r2SCAN predicts that orthorhombic RbPO3 [Pnma] has a formation energy per atom of -2.44 eV per atom. Measurements on RbPO3 (P21/c) find a formation enthalpy of -1237 kJ/mol, or -2.565 eV/atom (298.15 K, National Bureau of Standards evaluation of decomposition pressures). r2SCAN gives skutterudite IrSb3 a formation energy per atom of -0.40 eV per atom. In experiments on it, the formation enthalpy is -0.4716 eV/atom (powder, high-temperature direct synthesis calorimetry). r2SCAN gives orthorhombic K2Mo2O5(SeO3)2 [Pnma] a formation energy per atom of -1.74 eV per atom. r2SCAN predicts that trigonal Ti10GaSb6 [P-31m] has a formation energy per atom of -0.59 eV per atom. r²SCAN+rVV10 gives Tl3Ac2SbTe6 [C2/m] a formation energy per atom of -0.94 eV per atom. r²SCAN+rVV10 predicts that C13H10N2O3 [P-1] has a formation energy per atom of -0.12 eV per atom. r2SCAN gives orthorhombic TiV14Mo [Cmmm] a formation energy per atom of -0.01 eV per atom. r²SCAN+U+rVV10 gives monoclinic VMoO5 [Cm] a formation energy per atom of -2.10 eV per atom. r²SCAN+U gives monoclinic Ag2MgCoF6 [P2_1/c] a formation energy per atom of -2.34 eV per atom. r2SCAN gives orthorhombic ZrCu2Zn10 [Fmmm] a formation energy per atom of -0.18 eV per atom. r2SCAN predicts that rhombohedral Pd3PtAl4 [R3] has a formation energy per atom of -0.98 eV per atom. r2SCAN predicts that hexagonal LaY3 [P6_3/mmc] has a formation energy per atom of 0.03 eV per atom.